DFT results

When TiSe (P63/mmc) is measured, the volume is 17.06 Å³/atom (diffraction). r²SCAN gives TiSe [P-6m2] a volume per atom of 17.1 Å^3/atom.

PET-OMAD-S+D3(BJ) (machine-learned potential) gives TiSiC2 [#186] a C44 of 49.72 GPa, a Poisson's ratio (Hill) of 0.322, a polycrystalline longitudinal elastic wave velocity v_l of 8.886 km s⁻¹, a polycrystalline transverse sound velocity of 4.550 km s⁻¹ and a Debye temperature derived from elastic moduli of 674.5 K.

GGA-PBEsol gives VW2C2N [Amm2] a volume per atom of 9.7 Å^3/atom.

LAK gives YScAlN3 [#156] (+1.6% uniaxial strain along [1-100]) an E_strained − E_unstrained of 2.280 meV atom⁻¹ and an applied uniaxial stress (σ > 0 for tension) of 3.781 GPa.

rSCAN predicts that RbTlS [P3m1] (remark: doubtful: it includes the strain energy of another functional's geometry) has a formation enthalpy of -0.84 eV atom⁻¹.

PET-OMat-S (machine-learned potential) predicts that chalcopyrite MgSiAs2 [I-42d] has a formation enthalpy of -0.30 eV atom⁻¹.

r²SCAN gives Zr4V3CrGe4 [#12] (at 15 GPa) a min. optical phonon freq. at Γ (imag. as negative) of 48.82 cm^-1.

r2SCAN+rVV10 predicts that MgZn7SSe7 [#156] has an electron effective mass of 0.15 mₑ.